DFT results

r2SCAN gives a neutral Bi-on-Sb antisite (Bi_Sb) (site 3 of 3) in bismuth antimonide (BiSb7) [R3m, no. 160] (32-atom cell) an avg. 1NN radial relaxation around the defect (+ outward, − inward) of 0.035 angstrom and a maximum host-atom displacement of 0.055 angstrom. MACE-MPA-0 (machine-learned potential) gives the (11-20) surface of Al4PAsSb2 [R3m] (8.4 Å film) a surface formation energy of 0.50 J/m². PBEsol gives the (100) surface of In2GaAs3 [Imm2] (8.4 Å film) an EA of 3.99 eV. PBEsol gives an In substitutional on Sn (In_Sn) in O4SeSn [Pnma, no. 62] (1 in 4) a ΔE_sub of 1.05 eV. rVV10 predicts that a 2D slab of carbon (C) [R-3m, no. 166] (2 layers) (remark: doubtful: the cell's symmetry or starting geometry may have kept it from a lower structure) has a geometric thickness (center to center of the outermost atoms) of 3.607 angstrom and an average interlayer spacing of 3.607 angstrom. MACE-MPA-0 (machine-learned potential) predicts that Hf5ZrC3N3 [Cm] has a formation energy of -1.33 eV per atom. PBEsol+D3(BJ) gives a Sn substitutional on Si (Sn_Si) in stishovite (silicon dioxide) (1 in 16) (remark: doubtful: it includes the strain energy of another functional's geometry) a ΔE_sub of 4.59 eV. PBE+D3(BJ) gives a 2D slab of ordered Sn0.5Ge0.5STe0.75Se0.25 (remark: doubtful: it includes the strain energy of another functional's geometry) an alloy formation energy referenced to the corresponding SnGeS2Se2 and SnGeS2Te2 sheets of 2.474 meV/atom. HSE06 predicts that NaCl-type barium telluride (110) (19.7 Å film) has an EA of 2.48 eV. When BaTe (cubic, Fm-3m) is measured, the electron affinity is 1.43 eV (298 K). r2SCAN gives 3R-cuprous aluminate (under +0.8% of biaxial strain in the (0001) plane) a computed widest DOS gap near the Fermi level E_F of 2.280 eV and a computed energy gap between occupied and unoccupied states of 2.280 eV. LDA gives a 2D slab of 2H-molybdenum ditelluride (2 layers) an EA of 4.05 eV. Measurements on MoTe2 (P63/mmc) find an electron affinity of 4.14 eV (film, 5.6 nm, UPS valence edge combined with the Tauc gap). LDA gives cubic indium(III) nitride (110) (8.9 Å film) an E_vac − E_VBM of 5.57 eV.